Crystal  Space group  System  measured  Method  Remark  Result
Ca2MgSi2O7  P-421m  -  refractive index = 1.63 (akermanite, at 589 nm, single value for birefringent crystal)  DD-PBE0  -  E_onset (α = 10 μm⁻¹) 8.987 eV; reflectance R at λ = 589 nm 4.879 %; real part of the complex refractive index at 589 nm 1.567; optical extinction coefficient at a wavelength of 589 nm 0.000; real part of the complex refractive index at 193 nm 1.679; optical extinction coefficient at a wavelength of 193 nm 0.000
Al6O  No. 166  -  -  PET-OMAD-S (machine-learned potential)  -  cell volume per atom 21.4 Å3/atom
gamma-TeO2  P212121  +2% uniaxial strain along [001]  unstrained TeO2 (phase not stated): refractive index = 2.26 (single crystal, at 630 nm, anomalous Bragg diffraction geometry)  mBJ  -  E_onset (α = 10 μm⁻¹) 4.431 eV; reflectance R at λ = 589 nm 11.51 %; real part of the complex refractive index at 589 nm 2.027; optical extinction coefficient at a wavelength of 589 nm 0.000; real part of the complex refractive index at 193 nm 2.190; optical extinction coefficient at a wavelength of 193 nm 0.963
YGe2  No. 191  -  -  GGA-PBEsol  -  E_f -0.57 eV atom⁻¹
K6AsBi  P-6m2  -1% biaxial strain in the (10-10) plane  -  SCAN+rVV10  -  strain energy Es 0.580 meV/atom; average in-plane stress (tensile positive) -0.298 GPa
WMoO4  No. 38  -  -  TM  doubtful  CBM effective mass 0.62 m_0
In2GeTe  No. 122  -  -  r²SCAN  -  cell volume per atom 32.8 Å3/atom
MoPt2  No. 71  external pressure of 12 GPa  MoPt2 (Immm) at ambient pressure: volume = 15.06 Å³/atom (diffraction)  PET-OMAD-S (machine-learned potential)  -  cell volume per atom 14.3 Å3/atom
KIn2GaI4  P2/m  -  -  GGA-PBEsol  -  cell volume per atom 38.9 Å3/atom
CaLa2TiP4  No. 10  -  -  r²SCAN  -  cell volume per atom 23.4 Å3/atom
YLuAg4O8  No. 82  -  -  SevenNet-l3i5 (machine-learned potential)  -  Hill shear modulus 37.69 GPa; Young's modulus (Voigt–Reuss–Hill average) 103.7 GPa; C11 199.5 GPa; C12 102.8 GPa; C13 99.97 GPa; C33 246.1 GPa
Zr3S2Te4  P3m1  -  -  rev-vdW-DF2  -  calculated band gap 0.00 eV
BaCdO2  No. 129  -  -  PBEsol+D3(BJ)  -  E_f -1.86 eV atom⁻¹
Zr2Ti2IrCu  No. 123  -  -  r2SCAN+SOC  -  cell volume per atom 17.3 Å3/atom
CrMn2AlB4  No. 47  -  -  MACE-MPA-0 (machine-learned potential)  without LO-TO splitting  highest phonon wavenumber at q = 0 (without LO–TO splitting) 889 1/cm
NiCuGaAl  No. 216  -  -  HSE06  -  calculated band gap 0.00 eV
Cd3ZnS2Te2  R3m  -0.5% biaxial strain in the (0001) plane  -  optB88-vdW  -  cell volume per atom 29.4 Å3/atom
V2WN3  No. 143  (0001) biaxial strain, ε = +1%  -  CHGNet 0.3.0 (machine-learned potential)  -  cell volume per atom 10.0 Å3/atom
Sr3Fe2SnO9  No. 164  -  -  r²SCAN  -  electronic DOS in a window of about ±0.4 eV centered on the Fermi energy 0.088 states/eV per atom; near-EF spin polarization 75.45 %; largest atomic spin magnetic moment 3.413 μ_B
CdZnS2  No. 33  -  -  PBEsol+D3(BJ)  -  calculated Eg^dir 1.397 eV
Ta4Re  No. 87  -  -  r²SCAN  -  electronic DOS in a window of about ±0.2 eV centered on the Fermi energy 0.767 states/eV per atom
InPbIO6  No. 149  -  -  GW (G₀W₀@HSE06)  -  calculated band gap 4.21 eV
MnZnF4  No. 18  -  -  GGA-PBEsol  -  largest atomic spin magnetic moment 4.331 μ_B; total-energy difference E − E(ordered Pnc2) 1.586 meV/atom
Sc2SbSe  No. 59  -  -  r²SCAN  -  E_f -1.48 eV atom⁻¹